Simulation summary

TaRhNiLi (space group I-4m2, no. 119) by DFT-HSE06 => theoretical band gap 0.0 eV
Ca3ZnAl3Ga2 (space group P-62m, no. 189) by HSEsol => theoretical band gap 0.0 eV
ScPdNi4 (space group F-43m, no. 216), uniaxially strained by -1.5% along [110] by DFT-HSE06 => theoretical band gap 0.0 eV
Si (space group Cmmm, no. 65) by SG4 => theoretical band gap 0.0 eV; vs experiment: Si (diamond cubic, Fd-3m): band gap 1.12 eV (300 K, absorptance spectroscopy with Tauc analysis)
GaAl2Sb3 (space group P3m1, no. 156), P = 8 GPa by DFT (LDA) => theoretical band gap 0.9 eV
CrNbC2 (space group Pmm2, no. 25) by DFT-HSE06 => theoretical band gap 0.0 eV
AgCuSn2 (space group P4/mmm) by HSEsol => theoretical band gap 0.0 eV
HgPb2Cl4 (space group C2/m, no. 12) by rev-vdW-DF2 => theoretical band gap 1.9 eV
AgBSe2 (space group I-42d, no. 122) by DFT-HSE06 => theoretical band gap 2.6 eV
In2Ga5P7 (space group R3m, no. 160) by PBE0 => theoretical band gap 2.5 eV
BaSr3Sb2O (space group I4mm, no. 107) by DFT-HSE06 => theoretical band gap 1.4 eV
CdCl3 (space group C2, no. 5) by DFT-HSE06 => theoretical band gap 4.3 eV
AgTlInAlF6 (space group F-43m) by HISS => theoretical band gap 4.4 eV
SrTa2S5O (space group Cm) by r2SCAN50 => theoretical band gap 4.5 eV
CdHgZn3Se5 (space group R3m), on the lattice of CdHgZn3S5 by DFT-HSE06 => theoretical band gap 1.6 eV
Cu2GaBSe4 (space group I-4, no. 82) by DFT (LDA) => theoretical band gap 0.8 eV